Calculations on Rb2SnAs2 [Ibam] with GGA-PBEsol yield a calculated direct band gap of 1.033 eV.
With vdW-DF-cx, we obtain for cubic perovskite potassium nickel trifluoride [Pm-3m, No. 221] a largest single-site spin moment (m_max) of 1.543 μ_B. Experimentally, it has an ordered moment of 2.2 μB (cubic, for Ni, 4.2 K).
With GGA-PBEsol, we obtain for RhNiAs [P4/nmm, No. 129] a ΔE_f of -0.44 eV per atom.
With GGA-PBE, we obtain for TiNbRu4Al2 [R-3m, No. 166] (under biaxial strain of -1% in the (0001) plane) an atomic volume of 14.3 A^3/atom.
With GGA-PBEsol, we obtain for Al4PN3 [P-43m, No. 215] (remark: doubtful) a VRH shear modulus G of 79.31 GPa, a VRH-averaged elastic modulus E of 203.4 GPa, a single-crystal elastic constant C11 of 222.5 GPa, a single-crystal elastic constant C12 of 122.5 GPa, a single-crystal elastic constant C44 of 108.1 GPa and a Poisson's ratio from the Hill-averaged bulk and shear moduli of 0.282.
With GGA-PBEsol, we obtain for CaPbZr2O6 [Pmm2, No. 25] (remark: doubtful) an average electron effective mass of 0.89 m0.
With r²SCAN, we obtain for InGaAlP3 [P3m1, No. 156] a bulk elastic modulus of 81 GPa.
Calculations on MnZnTi2O6 [R3] with GGA-PBE yield a unit-cell edge length a of 5.143 Å, a c-axis lattice parameter of 14.18 Å, a density ρ of 4.787 g/cm³, an average nearest-neighbour interatomic distance of 1.930 Å, a minimum first-shell distance around Ti of 1.889 Å and a maximum distance from Ti to its first-shell neighbors of 2.119 Å.
Calculations on HfVO4 [P4/mmm] with WC yield a magnetic moment per atom of 0.17 μ_B/atom.
With r²SCAN, we obtain for GeZrTiO6 [P3m1] a calculated direct band gap of 2.009 eV.
Calculations on Zn2Ag2AlAs [P4mm, No. 99] with PET-OMAD-S (machine-learned potential) (remark: without LO-TO splitting) yield a highest-frequency Γ mode without LO–TO splitting of 249 cm⁻¹.
Calculations on hafnium tetrachloride [P2/c, No. 13] (-0.5% strain applied along the [001] axis) with DFT-LDA (remark: doubtful: the differences between the cells may be largely numerical noise or rounding) yield an average electron effective mass of 2.47 m0.
Calculations on bronze-phase titanium dioxide with LAK yield a harmonic average of the effective mass of holes over crystal directions of 3.754 m0. As measured, TiO2 (anatase, I41/amd) has a hole mass of 0.8 m_e (298 K).
With r²SCAN, we obtain for La3Mo2N3O4 [Immm, No. 71] (remark: doubtful: it includes the strain energy of another functional's geometry) a ΔE_f of -2.29 eV per atom.
Calculations on NaCl-type SmO (6 GPa) with GGA-PBE yield a unit-cell edge length a of 4.950 Å, a density ρ of 9.111 g/cm³, an average nearest-neighbour interatomic distance of 2.475 Å, a minimum first-shell distance around Sm of 2.475 Å, a maximum distance from Sm to its first-shell neighbors of 2.475 Å and a volumetric strain of -5.032 %. In experiments on SmO (rock salt, Fm-3m) at ambient pressure, a = 4.941 Å (powder).
With GGA-PBE, we obtain for Fe3TlTe3 [P63/m, No. 176] (+0.8% strain applied along the [0001] axis) a unit-cell edge length a of 9.445 Å, a c-axis lattice parameter of 4.283 Å, a density ρ of 7.576 g/cm³, an average nearest-neighbour interatomic distance of 2.709 Å, a minimum first-shell distance around Fe of 2.488 Å and a maximum distance from Fe to its first-shell neighbors of 2.697 Å. As measured, unstrained Fe3TlTe3 (P63/m) has a = 9.35, c = 4.223 Å (diffraction).